First-principles data

ZnInGaZrN4 in Pm
functional: HSE06
volume: 13.6 Å³/atom

Ge3Si in P-6m2
functional: r2SCAN
remark: without LO-TO splitting
highest zone-center phonon frequency: 460 cm-1

YZnNiGe2 in I-4m2
functional: HSE06
lowest optical phonon at the zone centre (negative if imaginary): 66.89 cm⁻¹

Co4Ni2AlIn5 in I4/mmm
functional: AM05
remark: doubtful: it includes the strain energy of another functional's geometry
energy of mixing from Co2NiAl3 and Co2NiIn3 in the P4/mmm structure: 22.22 meV/atom

InBiSe2Te in Cm
functional: r2SCAN+D3(BJ)
volume: 29.1 Å³/atom

Nb4V3WAl4 in P2/m
functional: MACE-MPA-0 (machine-learned potential)
shear modulus (Hill average): 71.21 GPa
Young's modulus (Hill average): 182.7 GPa
highest zone-centre vibration of the computed cell: 450.9 cm⁻¹
energy of mixing from NbVAl and NbWAl in the Imma structure: 1.347 meV/atom
Poisson's ratio (Hill average): 0.283
longitudinal speed of sound in a polycrystal: 5.782 km/s

Al2Ga2N3As in P3m1
functional: HSE06
calculated band gap: 0.00 eV

CuAlSeTe in I212121
functional: r2SCAN
remark: doubtful
mean electronic relative permittivity: 7.846
long-wavelength refractive index (mean over directions): 2.801

barium magnesium tetrafluoride in Cmc21
functional: DD-PBE0+SOC
calculated smallest direct gap: 12.35 eV
experiment: optical gap = 9.5 eV (absorption onset from transmission and excitation spectra)

Zr3NiO in Cmcm, -0.75% biaxial strain in the (010) plane
functional: r2SCAN+rVV10
volume: 15.8 Å³/atom

TiRhAu in C2/c, constrained to the TiRhCu lattice
functional: HSE06
density of states within about 0.2 eV of the Fermi level: 0.232 states/eV per atom

La2GeTiO6 in R-3
functional: MACE-MPA-0 (machine-learned potential)
bulk modulus: 126 GPa

Ti4Al3 in P6/mmm, +4.5% [1-100]/[0001] shear strain
functional: EAM (force field)
remark: doubtful: it relaxed to a cell whose proportions differ from the given one's by over 8%
energy relative to the unstrained cell: 3.334 meV/atom
shear stress: 1.425 GPa

Pb6HgS6Se in R3m
functional: r2SCAN+rVV10
formation energy: -0.44 eV/atom

rhombohedral LaAlO3 in R-3c, -0.8% uniaxial strain along [0001]
functional: PBEsol
energy relative to the unstrained cell: 0.805 meV/atom
uniaxial stress, positive in tension: -2.998 GPa

Nb3VSi2C2 in P3m1
functional: TPSS
volume: 13.3 Å³/atom

Ag2TlBSe4 in I-4
functional: PET-OMAD-S (machine-learned potential)
bulk modulus: 60 GPa

magnesium carbodiimide in R-3m, +2% strain applied along the [0001] axis
functional: HSE06+BSE
binding energy of the lowest direct exciton: 1.759 eV
energy of the lowest bright exciton: 5.412 eV
refractive index at 589 nm with excitons: 1.923

Sn3Si5 in I-42m
functional: HSE12
volume: 25.0 Å³/atom

Ta2CSn in R-3m
functional: r2SCAN+SOC
formation energy: -0.36 eV/atom

MgCdPd3Si in R3m, -1.6% strain applied along the [1-100] axis
functional: HSE06
calculated band gap: 0.00 eV

MgZn5S4Te2 in P3m1
functional: PBEsol
shear modulus (Hill average): 22.42 GPa
Young's modulus (Hill average): 59.90 GPa
elastic constant C11: 98.01 GPa
elastic constant C12: 42.83 GPa
elastic constant C13: 36.23 GPa

Nd2PSb in P4/mmm, constrained to the La2PSb lattice
functional: PBEsol
mean Fermi velocity: 0.383 10⁵ m/s
spin polarisation near the Fermi level: 95.07 %
largest spin moment on one atom: 3.137 μB

luzonite-type InGa3As4
functional: SG4
volume: 23.9 Å³/atom

PdCd3 in Fmmm
functional: TM
volume: 18.1 Å³/atom

aluminum orthoniobate in Cmmm, +1.5% strain applied along the [100] axis
functional: PBEsol
energy relative to the unstrained cell: 3.842 meV/atom
uniaxial stress, positive in tension: 8.326 GPa

TaZnSi2 in P4/mmm, constrained to the TaZnAl2 lattice
functional: PBEsol
remark: doubtful
mean Fermi velocity: 5.222 10⁵ m/s

MgCd4S5 in R3m
functional: PBEsol
elastic Debye temperature: 233.8 K

HfTiWCu in Imm2
functional: r2SCAN
volume: 16.3 Å³/atom

Hg2ZnTe3 in Imm2
functional: PET-OMAD-S (machine-learned potential)
shear modulus (Hill average): 13.96 GPa
Young's modulus (Hill average): 37.79 GPa
Poisson's ratio (Hill average): 0.353
longitudinal speed of sound in a polycrystal: 2.906 km/s
transverse speed of sound in a polycrystal: 1.384 km/s
elastic Debye temperature: 145.6 K

Zr2As in I4/mmm, -2% strain applied along the [001] axis
functional: HSE06
density of states within about 0.2 eV of the Fermi level: 0.502 states/eV per atom
energy relative to the unstrained cell: 5.974 meV/atom
uniaxial stress, positive in tension: -4.801 GPa

RbNaZn2Sb2 in P-3m1
functional: PET-OMat-S (machine-learned potential)
remark: without LO-TO splitting
highest zone-center phonon frequency: 192 cm-1